{"compound": "CdGe2Sn3Se6", "space_group": "C2/m, monoclinic", "method": "HSE", "remark": "doubtful: it includes the strain energy of another functional's geometry", "ΔHf [eV/atom]": -0.31}
{"compound": "YZrZn2", "space_group": "Fm-3m, cubic", "method": "HISS", "elastic modulus C44 [GPa]": 70.81, "isotropic Poisson ratio (VRH)": 0.254, "longitudinal sound speed in the polycrystalline material [km s⁻¹]": 4.945, "vt (polycrystal) [km s⁻¹]": 2.839, "θD from elastic constants [K]": 342.9}
{"compound": "Ca3Pd2Au", "space_group": "P4/mmm, tetragonal", "method": "MACE-MPA-0 (machine-learned potential)", "ΔHf [eV/atom]": -0.72}
{"compound": "CdZn7S6Se2", "space_group": "P3m1, trigonal", "method": "GGA-PBEsol", "volume [A^3/atom]": 20.6}
{"compound": "YScInGa", "space_group": "F-43m, cubic", "method": "HSE", "computed Eg [eV]": 0.00}
{"compound": "MgIn2SnAs4", "space_group": "I-42m, tetragonal", "method": "DFT-LDA", "min. optical phonon freq. at Γ (imag. as negative) [cm^-1]": 53.44}
{"compound": "CuSiO3 (copper(II) metasilicate)", "space_group": "Pmma, orthorhombic", "lab value": "CuSiO3 (dehydrated dioptase, R-3): band gap 3.52 eV (powder, 300 K, UV-VIS reflectance)", "method": "r2SCAN+D3(BJ)", "remark": "not the ground state", "computed Eg [eV]": 1.37}
{"compound": "Zr2TiHfN4", "space_group": "P3m1", "method": "PET-OMat-S (machine-learned potential)", "bulk modulus K [GPa]": 234}
{"compound": "KN3", "space_group": "R-3m", "method": "GGA-PBEsol", "orientationally averaged effective hole mass (harmonic average) [m_0]": 2.176, "G_Hill [GPa]": 4.41, "Hill Young's modulus EH [GPa]": 12.26, "elastic modulus C11 [GPa]": 22.31, "elastic modulus C12 [GPa]": 10.63}
{"compound": "TiPt5", "space_group": "Cmmm", "method": "HSEsol", "volume [A^3/atom]": 14.7}
{"compound": "MgAg2SiS4", "space_group": "Pmn21", "method": "r²SCAN", "ΔHf [eV/atom]": -0.80}
{"compound": "TlGa3O4Cl4", "space_group": "Fmm2", "method": "r2SCAN+D3(BJ)", "me* [m_0]": 0.38}
{"compound": "NiTi", "space_group": "P21/m", "system": "-1% uniaxial strain along [100]", "method": "TASK", "density of states N(E) averaged over approximately EF ± 0.2 eV [states/eV per atom]": 0.418, "avg. Fermi velocity vF [10⁵ m/s]": 3.021}
{"compound": "SrTiPt", "space_group": "P4/nmm", "system": "on the lattice of SrHfPt", "method": "MS0", "computed Eg [eV]": 0.00}
{"compound": "L12 Ag3In", "system": "-1% [111] uniaxial strain", "method": "WC", "remark": "doubtful: the k-mesh, or the interpolation on it, may be too coarse; without LO-TO splitting", "ω_max(Γ) [cm^-1]": 167}
{"compound": "HfTi2Ru3Al6", "space_group": "Imm2, orthorhombic", "method": "HSE", "computed direct band gap [eV]": 0.718}
{"compound": "BaNbP2O8", "space_group": "C2/m", "system": "+0.75% uniaxial strain along [100]", "method": "r²SCAN", "remark": "without LO-TO splitting", "ω_max(Γ) [cm^-1]": 1182}
{"compound": "CaMg2PAs", "space_group": "P3m1, trigonal", "method": "vdW-DF3-opt1", "volume [A^3/atom]": 22.0}
{"compound": "Ba2YAg5S6", "space_group": "C2/m, monoclinic", "system": "ε_biax = +0.5% in the (010) plane", "method": "PET-MAD-S 1.6 (machine-learned potential)", "volume [A^3/atom]": 23.5}
{"compound": "SrAuCuGe2", "space_group": "I-4m2", "system": "+1.5% biaxial strain in the (001) plane", "method": "HSE", "computed Eg [eV]": 0.00}
{"compound": "ZnHfO3", "space_group": "R3c, rhombohedral", "method": "RS-DDH", "computed Eg [eV]": 5.91}
{"compound": "Ta5MoN6", "space_group": "Imm2", "method": "LAK", "volume [A^3/atom]": 11.6}
{"compound": "Hg5Se4Te", "space_group": "R3m, rhombohedral", "method": "r²SCAN", "volumetric mass density [g/cm^3]": 7.820, "avg. NN distance rNN [Å]": 2.689, "cell parameter a [Å]": 4.429, "c [Å]": 54.23, "mean distance d_avg of the 4 nearest atoms from the Hg site [Å]": 2.713}
{"compound": "BaAs2P", "space_group": "C2/m, monoclinic", "method": "LDA (VWN)", "computed direct band gap [eV]": 0.843}
{"compound": "Sr5CaMg2Ag4", "space_group": "I4/mmm, tetragonal", "method": "HSE", "ΔHf [eV/atom]": -0.15}
{"compound": "HgMnSeTe", "space_group": "P3m1", "method": "MS-PBEl", "remark": "not the ground state", "density of states N(E) averaged over approximately EF ± 0.4 eV [states/eV per atom]": 0.051, "spin polarization around the Fermi energy [%]": 20.22, "largest atomic spin magnetic moment [Bohr magnetons]": 4.457}
{"compound": "RuIrNiAl3", "space_group": "P4mm, tetragonal", "method": "r²SCAN", "volume [A^3/atom]": 12.8}
{"compound": "RbYS2", "space_group": "P63/mmc", "system": "+2.25% biaxial strain in the (10-10) plane, other dimensions held", "method": "GGA-PBEsol", "elastic strain energy [meV atom⁻¹]": 8.648, "mean in-plane stress (negative in compression) [GPa]": 2.215}
{"compound": "Mg4Te3S", "space_group": "Cm, monoclinic", "method": "HSE", "computed Eg [eV]": 2.71}
{"compound": "Ni3Sn4", "space_group": "C2/m, monoclinic", "system": "at 20 GPa", "method": "AM05+SOC", "density of states N(E) averaged over approximately EF ± 0.2 eV [states/eV per atom]": 0.342}
{"compound": "SrAg2GaAl", "space_group": "Imm2, orthorhombic", "method": "r2SCAN+D3(BJ)", "computed Eg [eV]": 0.00}
{"compound": "InGaBP3", "space_group": "P6_3mc, hexagonal", "method": "r2SCAN+rVV10", "ΔHf [eV/atom]": -0.10}